Ba2IrPt in P-3m1; DFT (r2SCAN); calculated electronic band gap: 0.0 eV
Yb2MgSi2 in P4/mbm; r2SCAN+rVV10; magnetic moment per atom: 0.0 μB/atom
ZnTe co-doped with 10^18.62 cm⁻³ As and 10^18.5 cm⁻³ Al and grown at 1000 °C with an anion share of 0.66; HSE (33% exact exchange) defect and phase energies in mass action (remark: in holes, at the solubility limit); log10 of the doping limit in cm⁻³: 19.16
beta-GaTe, (0001) slab; r2SCAN+rVV10; ionisation energy: 5.2 eV [experimental value: GaTe (C2/m): ionisation energy 4.95 eV]
CuGaCl4 in P-42c; DFT (r2SCAN); calculated electronic band gap: 2.9 eV
TlLuO2Cl2 in P21/m; r2SCAN+rVV10; magnetic moment per atom: 0.0 μB/atom
GaVO4 in Cmcm; r2SCAN+rVV10; self-trapping energy of the hole polaron: 0.18 eV; depth of the hole polaron level: 1.00 eV
InAlS3 in Cc; DFT (r2SCAN); modulus of elasticity in shear: 17 GPa; Young's modulus: 43 GPa
ScCoNi in R3m; DFT (r2SCAN); theoretical density: 6.64 g/cc; E_compound − E_competing phases: 20 meV atom⁻¹; energy of cohesion: 4.84 eV per atom; total density of states (TDOS) at EF: 0.78 per eV per atom
CdZrF6 in R-3; hybrid DFT (HSE06); calculated Eg^dir: 8.52 eV
La2CI2 in R-3m; r2SCAN+rVV10; interlayer sliding barrier: 1.32 meV Å⁻²
NaPaF6 in P42/m; DFT (r2SCAN); theoretical density: 5.43 g/cc; E_compound − E_competing phases: -37 meV atom⁻¹; energy of cohesion: 5.44 eV per atom
LaIrGaSn2 in P4/nmm; DFT (r2SCAN); heat of formation: -0.6 eV per atom
GaP doped to 10^17.6 cm⁻³ with zinc, grown at 1000 °C in 10^−2 bar of hydrogen with the anion chemical potential a fraction 0.4 of the way from the anion-poor to the anion-rich limit, and subsequently annealed at 500 °C; HSE (33% exact exchange) defect energies in mass action; log₁₀ of the free-hole density nh in cm⁻³: 17.52; solute supersaturation Δμ: -0.916 eV
PbThI6 in P-31c; DFT (r2SCAN); theoretical density: 5.38 g/cc; E_compound − E_competing phases: 27 meV atom⁻¹; energy of cohesion: 3.19 eV per atom
NaSb2F7 in C2; DFT (r2SCAN); theoretical density: 4.10 g/cc; E_compound − E_competing phases: 26 meV atom⁻¹; energy of cohesion: 3.82 eV per atom
TiN gate/9 ML AlN barrier/GaN channel stack (strain −2.4%, In in channel plane 3); DFT-PBEsol (remark: planes in order from the GaN); lowest buckling distance among the nitride planes: 0.60 Å; depth of the two-dimensional electron gas: 5.76 Å
NaF in P63/mmc; DFT (r2SCAN); modulus of elasticity in shear: 33 GPa; Young's modulus: 83 GPa [experimental value: NaF (Fm-3m): shear modulus 31.4 GPa (298 K, ultrasonic pulse superposition), Young's modulus 79.01 GPa (single crystal)]
LiGaI2 in I41/amd; r2SCAN+rVV10; magnetic moment per atom: 0.0 μB/atom
TmNi2Si2 in I4/mmm; DFT (r2SCAN) (remark: 4f moments left out); magnetic moment per atom: 0.0 μB/atom
LaNi3 in R-3m, (0001) slab; PET-MAD; transition-state energy ETS for dissociative adsorption of N2 (ML force field for both relaxation and energies): -0.49 eV; adsorption energy of intact N2 from a machine-learned potential, with geometries optimized by the same potential: -1.37 eV; MLIP energy of adjacent coadsorbed N2 fragments (MLIP-relaxed structures): -1.06 eV
2H β-GaSe; r2SCAN+rVV10; theoretical density: 5.02 g/cc; E_compound − E_competing phases: -90 meV atom⁻¹; energy of cohesion: 3.54 eV per atom [experimental value: density 5.03 g/cm³ (hexagonal)]
PbCd(BO3)2 in R-3; a fit to the RPA's screening (on r2SCAN's bands); reciprocal screening length: 1.42 Å⁻¹
Cu2O, doped with 10^15 cm⁻³ N, grown at 860 °C with anion share 1 and 10^0 bar of hydrogen, annealed at 500 °C; r2SCAN (remark: hydrogen from H2 or its compound with the anion, whichever gives it the lower chemical potential; in holes, at the solubility limit); log10 of the doping limit in cm⁻³: 20.23